Simulation summary

crystal; symmetry; system; theory; remark; result; expt.
GaAl3N2Bi2; Cmm2; -; HSE06; -; mean density of states in a window of roughly ±0.2 eV centred on E_F 0.191 states/eV per atom; -
CaAg₄P₂; Cmmm, #65; at 10 GPa; TPSS; -; mean density of states in a window of roughly ±0.2 eV centred on E_F 0.239 states/eV per atom; -
Mg4AgCu; I422; -; BLYP; -; mean density of states in a window of roughly ±0.2 eV centred on E_F 0.366 states/eV per atom; -
RbAgZnO₂; I4mm, #107; -; PBEsol; -; mean density of states in a window of roughly ±0.2 eV centred on E_F 0.087 states/eV per atom; -
A15 Mo3Si; Pm-3n; on the lattice of Mo3Al; LDA; doubtful; mean density of states in a window of roughly ±0.2 eV centred on E_F 0.423 states/eV per atom; -
In₂GaAsBi₂; I4̄m2, #119; -; PBEsol; -; "mean density of states in a window of roughly ±0.2 eV centred on E_F 0.092 states/eV per atom; Hill shear modulus 18.35 GPa; Young's modulus (Voigt–Reuss–Hill average) 48.21 GPa; second-order elastic constant C11 69.42 GPa; second-order elastic constant C12 25.75 GPa; second-order elastic constant C13 34.38 GPa"; -
In2Ga2Sb3As; P3m1; -; LDA; -; mean density of states in a window of roughly ±0.2 eV centred on E_F 0.083 states/eV per atom; -
Ca2Cu2PAs; P-6m2; +1.6% uniaxial strain along [1-100]; PBEsol; -; "mean density of states in a window of roughly ±0.2 eV centred on E_F 0.152 states/eV per atom; strain energy 2.392 meV/atom; stress along the uniaxial loading direction (positive for tension) 2.567 GPa"; -
Y₃PdZn₂; P4/mmm, #123; -; LDA; -; mean density of states in a window of roughly ±0.2 eV centred on E_F 0.708 states/eV per atom; -
Sr₂Au₃Ge; R3̄m, #166; -0.75% biaxial strain in the (0001) plane; LDA; -; mean density of states in a window of roughly ±0.2 eV centred on E_F 0.420 states/eV per atom; -
ordered Zn₀.₅Hg₀.₅BiAs; Pm, #6; -; optPBE-vdW; -; mean density of states in a window of roughly ±0.2 eV centred on E_F 0.341 states/eV per atom; -
InGaBi2; P3m1; -; PBEsol; -; "mean density of states in a window of roughly ±0.2 eV centred on E_F 0.100 states/eV per atom; Hill shear modulus 16.66 GPa; Young's modulus (Voigt–Reuss–Hill average) 43.65 GPa; second-order elastic constant C11 60.70 GPa; second-order elastic constant C12 29.37 GPa; second-order elastic constant C13 22.41 GPa"; -
HfGaAl; P6̄m2, #187; -; HSE06; -; "mean density of states in a window of roughly ±0.2 eV centred on E_F 0.331 states/eV per atom; average v_F 7.667 10⁵ m/s"; -
TiIrCu; Cmcm; at 7.5 GPa; r²SCAN; -; mean density of states in a window of roughly ±0.2 eV centred on E_F 0.334 states/eV per atom; -
WOBr3; C2/m; -2% uniaxial strain along [100]; HSE06; -; mean density of states in a window of roughly ±0.2 eV centred on E_F 0.439 states/eV per atom; -
SnSeTe; P-3m1; on the lattice of TiSeTe; r2SCAN+rVV10; -; mean density of states in a window of roughly ±0.2 eV centred on E_F 0.404 states/eV per atom; -
HfReSe₂Te₂; P6̄m2, #187; -; rVV10; -; mean density of states in a window of roughly ±0.2 eV centred on E_F 0.579 states/eV per atom; -
cubic LaFeO3; Pm-3m; -; r²SCAN; -; "mean density of states in a window of roughly ±0.2 eV centred on E_F 0.298 states/eV per atom; near-E_F spin polarization -36.73 %; largest on-site spin moment 3.566 μB"; LaFeO3 (Pnma): ordered moment 3.77 μB (powder, for Fe, time-of-flight neutron diffraction)
NiCu2Al4; I4/mmm; -; LDA; -; mean density of states in a window of roughly ±0.2 eV centred on E_F 0.224 states/eV per atom; -
W₂Nb; Cmcm, #63; -2.4% biaxial strain in the (100) plane; HISS+SOC; -; "mean density of states in a window of roughly ±0.2 eV centred on E_F 0.319 states/eV per atom; strain energy 30.74 meV/atom; ⟨σ_∥⟩ (tension positive) -13.16 GPa"; -
CoNiGe₂Si₂; R3̄m, #166; -; HISS; -; mean density of states in a window of roughly ±0.2 eV centred on E_F 0.163 states/eV per atom; -
SrMg2Rh; R3m; -; HSE06; -; "mean density of states in a window of roughly ±0.2 eV centred on E_F 0.377 states/eV per atom; average v_F 6.728 10⁵ m/s"; -
Ba2CoAl; R3m; on the lattice of Ba2CoGa; PBEsol+SOC; -; mean density of states in a window of roughly ±0.2 eV centred on E_F 1.146 states/eV per atom; -
Sc₂ZrZn₆; P6/mmm, #191; -; r²SCAN; -; mean density of states in a window of roughly ±0.2 eV centred on E_F 0.701 states/eV per atom; -
TiSnS₂Se₂; Pm, #6; at 4 GPa; rVV10; -; mean density of states in a window of roughly ±0.2 eV centred on E_F 0.293 states/eV per atom; -
Zn3In; P63/mmc; -; PBEsol+SOC; -; mean density of states in a window of roughly ±0.2 eV centred on E_F 0.337 states/eV per atom; -
Mo₂P₃; P6̄m2, #187; -; HSE06; -; mean density of states in a window of roughly ±0.2 eV centred on E_F 0.157 states/eV per atom; -
Ti6CSb; R-3; -; PBEsol; -; "mean density of states in a window of roughly ±0.2 eV centred on E_F 0.710 states/eV per atom; Hill shear modulus 73.90 GPa; Young's modulus (Voigt–Reuss–Hill average) 186.8 GPa; second-order elastic constant C11 230.1 GPa; second-order elastic constant C12 65.96 GPa; second-order elastic constant C13 90.00 GPa"; -
ZrNiCuAl; F-43m; +1.5% biaxial strain in the (001) plane; TPSS; -; "mean density of states in a window of roughly ±0.2 eV centred on E_F 0.449 states/eV per atom; average v_F 3.640 10⁵ m/s; strain energy 2.848 meV/atom; ⟨σ_∥⟩ (tension positive) 2.586 GPa"; -
Hf₂Ru₆B; Fm3̄m, #225; on the lattice of Nb2Ru6B; HSE06; -; mean density of states in a window of roughly ±0.2 eV centred on E_F 0.752 states/eV per atom; -
TaRu₂Sb; P4/mmm, #123; -; r²SCAN; -; "mean density of states in a window of roughly ±0.2 eV centred on E_F 0.765 states/eV per atom; average v_F 4.010 10⁵ m/s; Drude plasma energy ħω_p averaged over directions 4.968 eV; basal-plane Drude plasma energy ħω_p 3.846 eV; c-axis Drude plasma frequency 6.668 eV; orientation-averaged ρλ product 9.619 10⁻¹⁶ Ω m²"; -
TiRhCuGa; F4̄3m, #216; +2.4% biaxial strain in the (111) plane, other dimensions held; rMS-RPBEl; -; "mean density of states in a window of roughly ±0.2 eV centred on E_F 0.765 states/eV per atom; average v_F 3.063 10⁵ m/s; strain energy 17.33 meV/atom; ⟨σ_∥⟩ (tension positive) 8.242 GPa"; -